crystal & symmetry & system & theory & remark & result & measured \\
\hline
rhombohedral Cu2TaNbO6 & No. 146 & external pressure of 6 GPa & HSEsol & - & calculated E_g (direct) 1.721 eV & - \\
PtPdZn2 & Pmmm & - & WC & - & mean atomic volume 13.9 Å³ per atom & - \\
trigonal Ge2SbGaTe5 & No. 156 & -0.75% biaxial strain parallel to (0001) & rev-vdW-DF2 & - & density of electronic states g(E) within roughly 0.2 eV on either side of the Fermi level 0.318 states/eV per atom; energy relative to the unstrained structure 0.747 meV atom⁻¹; mean biaxial stress (tension positive) -0.522 GPa & - \\
orthorhombic AgAuS & No. 70 & - & GGA-PBEsol & - & ρ 9.256 g/cc; average nearest-neighbor distance 2.412 Å; lattice parameter a 9.549 Å; b-axis length 9.988 Å; lattice parameter c 10.14 Å; S-site bond length averaged over the 6 nearest neighbours 2.542 Å & AgAuS (petrovskaite): density = 9.44 g/cm³ (X-ray density) \\
SrPbHf2O6 & P4/mmm & on the lattice of SrPbTi2O6 & SCAN & - & calculated E_g (direct) 4.080 eV & - \\
germanium selenide & - & nanosheet, uniaxially strained by +2.25% along a shortest lattice vector, transverse dimensions unchanged & r²SCAN & - & E_vac − E_VBM 4.58 eV & - \\
Sc2SeTe2 & - & nanosheet & GGA-PBEsol & without LO-TO splitting & maximum zone-center phonon frequency (no LO-TO splitting) 256 1/cm & - \\
rhombohedral Fe2Co4TlGa & No. 166 & - & PET-OMat-S (machine-learned potential) & without LO-TO splitting & maximum zone-center phonon frequency (no LO-TO splitting) 259 1/cm & - \\
TiNbCo4 & F-43m & - & GGA-PBEsol & - & lattice parameter a 6.590 Å; ρ 8.740 g/cc; average nearest-neighbor distance 2.455 Å; minimum first-shell coordination distance d_min of Co 2.317 Å; longest center-to-vertex distance in the Co coordination polyhedron 2.342 Å & - \\
orthorhombic KAuFeF5 & No. 74 & - & PBE+U & - & largest atomic spin magnetic moment 4.380 μB & - \\
spinel nickel indium sulfide & - & -2.25% axial strain in the [111] direction & GGA-PBE & - & net spin moment 0.20 μB per atom & - \\
zinc-blende gallium antimonide & - & -1.5% biaxial strain parallel to (111) & CHGNet 0.3.0+D3(BJ) (machine-learned potential) & without LO-TO splitting & maximum zone-center phonon frequency (no LO-TO splitting) 120 1/cm & unstrained GaSb (zinc blende, F-43m): highest zone-centre phonon = 225.6 cm⁻¹ (Raman scattering) \\